Simulation summary

Compound	Symmetry	Method	ΔHf [eV atom⁻¹]	experimental value
Li₃N	P3̄c1, no. 165	r2SCAN	-0.4	Li3N (P6/mmm): formation enthalpy = -164.56 kJ/mol (298 K)
ZrNI	Cmcm, no. 63	r2SCAN+D3	-1.6	-
TaC	P63/mmc	r2SCAN+rVV10	-0.4	TaC (Fm-3m): formation enthalpy = -144.1 kJ/mol (compiled thermochemical value)
Ni₄GaGe	Pmn2₁, no. 31	PBEsol	-0.4	-
MgZrRuIn	F-43m	r2SCAN	-0.3	-
GdCu2I5	C2/c	r2SCAN+rVV10	-0.9	-
CsBO₂	Cmc2₁, no. 36	r2SCAN	-2.4	CsBO2 (R-3c): formation enthalpy = -972 kJ/mol (298 K)
PbS2O7	C2/c	PBE	-1.3	-
Gd₃CBr₃	I4₁32, no. 214	r2SCAN+rVV10	-1.5	-
ErNiGe₂	Immm, no. 71	PBE	-0.7	-
Heusler Ni₂NbSn	-	r2SCAN	-0.2	-
AgNO	C2/m, no. 12	r2SCAN+rVV10	0.1	Ag2N2O2 (phase not stated): formation enthalpy = 85.81 kJ/mol
LiV₂HO₂	P3̄m1, no. 164	r2SCAN	-1.8	-
UCu4In	F-43m	PBE	0.1	-
Fe₂NBr₂	I4/mmm, no. 139	r2SCAN+rVV10	-0.3	-
Cs₂KCrCl₆	Fm3̄m, no. 225	r2SCAN+U+rVV10	-2.0	-
TlSeO₃F	P1̄, no. 2	r2SCAN+rVV10	-1.1	-
Fe₃(PO₄)₂F₂	C2, no. 5	r2SCAN+U	-2.2	-
Mo2P3	P63/mmc	r2SCAN	-0.6	-
Li₄BiSe₂I₃	P3m1, no. 156	r2SCAN+D4	-1.1	-
NiFeO₂(OH)₂	P1, no. 1	r2SCAN+rVV10	-1.3	-
ScFeCo	Imma, no. 74	PBE	-0.3	-
Li₂FeO₃	C2, no. 5	r2SCAN	-1.9	-
Cs₂AgCuO₂	Pnnm, no. 58	r2SCAN	-1.0	-